Comparing methods with experiment: lattice constant a

Tm2Ni2Sn (P4/mbm). Calculations give 7.291 Å with PBE. In the lab it is 7.252 Å (X-ray diffraction).

CsBiF6 (R-3). Calculations give 8.025 Å with PBEsol, 7.649 Å with LDA, 8.248 Å with PBE and 7.928 Å with r2SCAN. Experiment gives 7.93 Å (powder).

Y2C (R-3m). Calculations give 3.562 Å with PBEsol. Experiment gives 3.616 Å and 3.617 Å (anti-CdCl2 type).

CsScCl3 (P63/mmc). Calculations give 7.645 Å with PBE. In the lab it is 7.35 Å (2H hexagonal perovskite (CsNiCl3 type)).

NaZnAs (P4/nmm). Calculations give 4.121 Å with PBEsol and 4.139 Å with r2SCAN. Experiment gives 4.176 Å (C38).

ZrNCl (R-3m). Calculations give 3.604 Å with r²SCAN+D3(BJ) and 3.602 Å with PBE+D3(BJ). Measurements give 3.604 Å (diffraction) and 3.605 Å (single crystal, single-crystal X-ray diffraction).

pyrochlore Lu2Mn2O7. Calculations give 9.883 Å with PBE+U and 9.759 Å with PBEsol. Measurements give 9.815 Å (powder).

LiCdCrF6 (P-31c). Calculations give 5.193 Å with PBE+U. Experiment gives 5.086 Å (LiCaAlF6 type) and 5.08 Å (powder X-ray diffraction).

Cs3Bi (Fm-3m). Calculations give 9.19 Å with PBEsol, 9.375 Å with r2SCAN and 9.518 Å with PBE. Experiment gives 9.31 Å (BiF3 type).

InP3 (R-3m). Calculations give 7.521 Å with PBE, 7.432 Å with PBEsol and 7.478 Å with r2SCAN. Experiment gives 7.449 Å.

YGa2 (P6/mmm). Calculations give 4.12 Å with LDA, 4.173 Å with r2SCAN, 4.192 Å with PBE0, 4.22 Å with PBE and 4.189 Å with HSE06. Experiment gives 4.2 Å, 4.217 Å (diffraction) and 4.211 Å (diffraction).

K2PtC2 (P-3m1). Calculations give 5.134 Å with r2SCAN, 5.11 Å with PBEsol, 5.214 Å with PBE and 5.178 Å with HSE06. Experiment gives 5.094 Å (4 K, neutron powder diffraction) and 5.123 Å (298 K, neutron powder diffraction).

CsCl-type LuZn. Calculations give 3.46 Å with r2SCAN and 3.434 Å with PBEsol. Experiment gives 3.491 Å (diffraction).

CaAu5 (F-43m). Calculations give 7.794 Å with r2SCAN, 7.861 Å with PBE and 7.72 Å with PBEsol. In the lab it is 7.747 Å (powder).

HfGeSe (P4/nmm). Calculations give 3.668 Å with PBEsol and 3.708 Å with r2SCAN. In the lab it is 3.69 Å.

NbSe2 (P63/mmc). Calculations give 3.423 Å with PBE+D3(BJ) and 3.51 Å with r2SCAN. In the lab it is 3.45 Å (2H) and 3.445 Å (2Ha-NbS2 type, 298 K).